First-principles data

| Crystal | Space group | Case | Theory | Result | lab value |
|---|---|---|---|---|---|
| Li3CaH5 | Cmcm | - | DFT-PBE | net magnetic moment μ 0.00 μ_B/atom | - |
| ZnBaO<sub>2</sub> | P3<sub>1</sub>21, #152 | - | DFT-r2SCAN | net magnetic moment μ 0.00 μ_B/atom | - |
| Pt5AlP | P4/mmm | - | DFT-r2SCAN | ΔH<sub>f</sub> -0.66 eV/atom | - |
| (0001) Cs<sub>2</sub>Ba<sub>2</sub>Mg<sub>3</sub>C<sub>6</sub>O<sub>18</sub> surface | R-3, #148 | - | HSE06, with the vacuum from r2SCAN+rVV10 | HSE06 ionization potential 3.40 eV; electron affinity χ of the lowest-energy surface calculated with HSE06 -2.12 eV | - |
| LaCO | C2/m, #12 | compare: mixture | RPBE | V<sub>RPBE</sub> 18.04 A^3/atom; E<sub>form</sub> (GGA-RPBE) -1.835 eV/atom | formation enthalpy = -1339 kJ/mol for La2O2C2, or -2.313 eV/atom (CO equilibrium pressure over La2O3 + C) |
| V<sub>2</sub>Tl<sub>4</sub>O<sub>7</sub> | P-3m1, #164 | - | DFT-HSE06 | theoretical electronic band gap 3.13 eV | - |
| AuPdBa<sub>2</sub> | Pmn2<sub>1</sub>, #31 | - | DFT-r2SCAN | volume 32.2 A^3/atom | - |
| Sc<sub>2</sub>Ba<sub>3</sub>O<sub>5</sub>Se | P4/mmm, #123 | - | an optimally tuned hybrid (PBE-based) | tuned SR EXX fraction 36.4 %; Wannier spread Ω of the orbital used for tuning 3.03 Å² | - |